DFT results

We ran HSEsol on the (11-20) surface of Zr2AlC (space group R-3m) (9.9 Å film) and found that its calculated band gap is 0.00 eV. When the (11-20) surface of La2RuSi (space group R3m) (10.4 Å film) is calculated with MVS, the density of states within about 0.2 eV of the Fermi level is 0.825 states/eV per atom. We ran DFT (r2SCAN) on a (101)-oriented surface of Bi2NiTi4 (space group I4/mcm) (thickness t = 10.8 Å) and found that its net moment is 0.51 μB per atom. When Co4Pt4Ni (space group I4/mmm) is calculated with DFT (PBEsol), the lowest optical phonon at the zone centre (negative if imaginary) is 80.41 cm⁻¹. We ran HSEsol on K2InGaS4 (space group Pc) and found that its calculated band gap is 3.32 eV. When ordered ZrBr1.5Cl1.5 (space group P-62m) is calculated with r²SCAN+D3(BJ), the calculated widest gap near the Fermi level is 1.526 eV and the calculated gap between filled and empty levels is 0.444 eV. We ran hybrid DFT (HSE06) on a (0001)-oriented surface of CuAg8 (space group R-3) (thickness t = 6.9 Å) (remark: doubtful: it includes the strain energy of another functional's geometry) and found that its surface energy is 0.77 J/m². When Rb2Tl4TaNbSe8 (space group P-42m) is calculated with DFT (PBEsol) (remark: doubtful: the cell and its end members may not have kept one structure), the energy of mixing from RbTl2NbSe4 and RbTl2TaSe4 in the I-42m structure is 0.063 meV/atom. We ran DFT (r2SCAN) on a (110)-oriented surface of CrSnAgSe3 (space group Cmcm) (thickness t = 10.8 Å) and found that its surface energy is 0.48 J/m². When the (100) surface of Ca5LaN4 (space group C2/m) (22.7 Å film) is calculated with HSEsol (remark: doubtful: it includes the strain energy of another functional's geometry), the surface energy is 0.63 J/m². When a (010)-oriented surface of Ni2ZrMg (space group Amm2) (thickness t = 6.7 Å) is calculated with hybrid DFT (HSE06) (remark: doubtful: it includes the strain energy of another functional's geometry), the surface energy is 1.68 J/m². When a (100)-oriented surface of AlZnNi4 (space group C2/m) (thickness t = 7.6 Å) is calculated with DFT (LDA) (remark: doubtful: it includes the strain energy of another functional's geometry), the surface energy is 2.61 J/m². When Si on the In site (Si_In) in InHf3N2 (space group P63/mmc) (1 out of 6) is calculated with PET-MAD-S 1.6 (machine-learned potential), the substitution energy is 0.24 eV. When Cu4As (space group I4/m) is calculated with PET-MAD-S 1.6 (machine-learned potential), the volume is 12.5 Å³ per atom. We ran DFT (r2SCAN) on Nb4SiC2P (space group P-6m2) and found that its density of states within about 0.4 eV of the Fermi level is 0.314 states/eV per atom. When Co on the Pd site (Co_Pd) in ZnAgPd2 (space group Fm-3m) (1 out of 16) is calculated with DFT (PBEsol), the substitution energy is 1.68 eV. We ran hybrid DFT (HSE06) on a neutral Zn vacancy in RhZnSb (space group F-43m) (24-atom cell) and found that its density of states within about 0.4 eV of the Fermi level is 0.438 states/eV per atom. When Te on the Se site (Te_Se) in ordered PdSe0.5S1.5 (space group P21) (1 out of 4) is calculated with rVV10, the substitution energy is 0.17 eV. When Pd on the Pt site (Pd_Pt) (next to 10 Pt and 2 Ru) in Pt8Ru (space group I4/mmm) (1 out of 24) is calculated with hybrid DFT (HSE06), the density of states within about 0.4 eV of the Fermi level is 1.056 states/eV per atom. When Ga on the Ni site (Ga_Ni) in NiSe2O5 (space group C2/c) (1 out of 4) is calculated with DFT (r2SCAN), the calculated widest gap near the Fermi level is 2.148 eV and the calculated gap between filled and empty levels is 0.086 eV. We ran hybrid DFT (HSE06) on a neutral Ti-on-Au antisite in Ti3AuN2 (space group P63/mmc) (48-atom cell) and found that its density of states within about 0.4 eV of the Fermi level is 0.409 states/eV per atom. When Sn2Ba2Sb3 (space group P-1) is calculated with hybrid DFT (HSE06), the density of states within about 0.4 eV of the Fermi level is 0.277 states/eV per atom. When NiY2BaO5 (space group Immm) is calculated with DFT (PBEsol) (remark: not the ground state), the calculated band gap is 0.00 eV. In experiments on it, the band gap is 2.3 eV (photoemission and inverse photoemission). When a (001)-oriented surface of VB3 (space group C2/m) (thickness t = 11.0 Å) is calculated with DFT (r2SCAN), the density of states within about 0.2 eV of the Fermi level is 0.453 states/eV per atom.